Calculated properties

BC2N (space group Pmm2), Se substituting for B, 1 in 8
functional: PET-OMat-S (machine-learned potential)
substitution energy: 11.81 eV

Ag₂In₃, thin (0001)-oriented layer, approximately 12 Å thick, with Al on the outermost In sites
functional: LDA
remark: doubtful
DOS within ~0.2 eV of EF: 0.435 states/eV per atom

PdNi (space group No. 187)
functional: MACE-MPA-0 (machine-learned potential)
bulk modulus: 168 GPa

hcp ruthenium
functional: MACE-MPA-0 (machine-learned potential)
volume: 13.9 Å³ per atom
observed: volume 13.55 Å³/atom (diffraction)

TiWAl₆ (space group No. 65)
functional: r²SCAN
DOS within ~0.4 eV of EF: 0.244 states/eV per atom

WMoSe₂Te₂ (space group No. 187), neutral tungsten interstitial, vs. pure elements, 24 atoms/cell
functional: PET-OMat-S (machine-learned potential)
remark: doubtful: it includes the strain energy of another functional's geometry
formation energy E_f: 4.34 eV

tin dioxide, indium incorporated on the tin sublattice in a sheet, doped with 14.3% indium
functional: PBE
work function φ: 8.17 eV

YIr₂Si₂ (100) surface (space group No. 139), 12.0 Å thick layer
functional: r²SCAN
work function φ: 4.46 eV

PdAu3 (space group C2/m), (100) surface, 4.7 Å film
functional: PBE
DOS within ~0.2 eV of EF: 0.436 states/eV per atom

PdNi3 (space group Pmmm), (110) surface, 4.1 Å film
functional: PBEsol
surface energy σ: 1.98 J/m²

NaIn (space group Fd-3m), (001) surface, 9.3 Å film
functional: PBE
computed Eg: 0.00 eV

W2SnMoS8 (space group Pmm2)
functional: PBE+D3(BJ)
DOS within ~0.4 eV of EF: 0.216 states/eV per atom
formation energy referenced to the P6̄m2 phases of WMoS₄ and WSnS₄: 96.63 meV atom⁻¹

ordered Hf₀.₅Zr₀.₅Cl₄ (space group No. 3)
functional: PBE+D3(BJ)
ρ: 3.351 g/cm³
average nearest-neighbor distance ⟨dNN⟩: 2.386 Å
unit-cell edge length a: 6.193 Å
lattice constant b: 7.395 Å
c: 6.316 Å
cell angle beta (conventional cell): 108.6 degrees

CrFeRh₂ (space group No. 47)
functional: MACE-MPA-0 (machine-learned potential)
GH: 96.38 GPa
isotropic Young's modulus in the Voigt–Reuss–Hill (VRH) scheme: 245.5 GPa
Poisson's ratio (Voigt–Reuss–Hill average): 0.274
longitudinal wave speed cL in a polycrystal: 5.605 km/s
vt (polycrystal): 3.129 km/s
θD from the mean sound velocity: 438.6 K

rokühnite (H₄FeO₂Cl₂), (110) face, 17.3 Å thick layer
functional: PBE
film thickness t from the outermost nuclear positions: 15.84 Å
shortest interatomic distance: 0.976 Å

ZnSiPAs (112̄0) surface (space group No. 160), 5.8 Å thick layer
functional: SevenNet-l3i5 (machine-learned potential)
surface energy σ: 0.31 J/m²

niobium disulfide (space group No. 194), two-dimensional structure, thickness of 3 layers
functional: PBE+D3(BJ)
average nearest-neighbor distance ⟨dNN⟩: 2.466 Å
vertical distance between the top and bottom atoms: 14.75 Å
average spacing between adjacent layers: 5.802 Å

Li₄Zn₄As₃P (space group No. 215)
functional: r²SCAN
ε∞ (isotropic average): 9.802
direction-averaged n(0): 3.131
extraordinary minus ordinary refractive index: 0.000

2H-tantalum disulfide
functional: PET-OMat-S (machine-learned potential)
remark: doubtful: it includes the strain energy of another functional's geometry
E_form: -1.04 eV atom⁻¹
observed: formation enthalpy -354 kJ/mol (powder, Kubaschewski's thermochemical tables)

InGa₂Sb₂Bi (space group No. 156)
functional: PBEsol
E_form: -0.04 eV atom⁻¹

alpha-quartz germania (0001) surface, 9.5 Å thick layer
functional: PBEsol
average nearest-neighbor distance ⟨dNN⟩: 1.743 Å
film thickness t from the outermost nuclear positions: 7.101 Å
shortest interatomic distance: 1.735 Å

CsY, thin (101̄0)-oriented layer, approximately 8 Å thick, with Na on the outermost Cs sites
functional: LDA
DOS within ~0.2 eV of EF: 1.412 states/eV per atom

1T-HfSe2 (space group P-3m1), sheet, 2 layers
functional: rVV10
CBM depth below vacuum: 5.09 eV

ordered Sc₀.₅Al₀.₅N (space group No. 123)
functional: PBEsol
highest Gamma-point phonon wavenumber of the calculated cell: 630.4 cm⁻¹
formation energy referenced to the Fm3̄m phases of ScN and AlN: 190.7 meV atom⁻¹

1T-titanium diselenide, two-dimensional structure, thickness of 4 layers
functional: PBE+D2
work function φ: 5.37 eV

monoclinic indium germanate (110) surface, 16.0 Å thick layer
functional: PBE
CBM depth below vacuum: 5.90 eV

ordered TiCl₁.₅Br₁.₅ (space group No. 8), two-dimensional structure, thickness of 2 layers
functional: PBE+D3(BJ)
remark: doubtful
CBM depth below vacuum: 5.12 eV

HfZrN2Cl2 (space group R3m), sheet, 1 layer
functional: PBE+D3(BJ)
CBM depth below vacuum: 4.56 eV

Ga₂NAs (space group No. 156), phosphorus incorporated on the arsenic sublattice (site 1 of 2), site fraction 1/8
functional: PBE
computed energy gap between occupied and unoccupied states: 0.000 eV

GaAl4P3Sb2 (space group R3m), (11-20) surface, 8.1 Å film
functional: PBE
remark: doubtful: it includes the strain energy of another functional's geometry
surface energy σ: 0.53 J/m²

PtPdSi₂ (space group No. 6)
functional: PET-OMat-S (machine-learned potential)
GH: 64.38 GPa
isotropic Young's modulus in the Voigt–Reuss–Hill (VRH) scheme: 169.9 GPa
highest Gamma-point phonon wavenumber of the calculated cell: 393.3 cm⁻¹

carbon (space group No. 69), two-dimensional structure, thickness of 4 layers
functional: non-SCC DFTB+LJ (tight binding)
remark: doubtful: it includes the strain energy of another functional's geometry
cleavage energy Ecl: 0.62 J/m²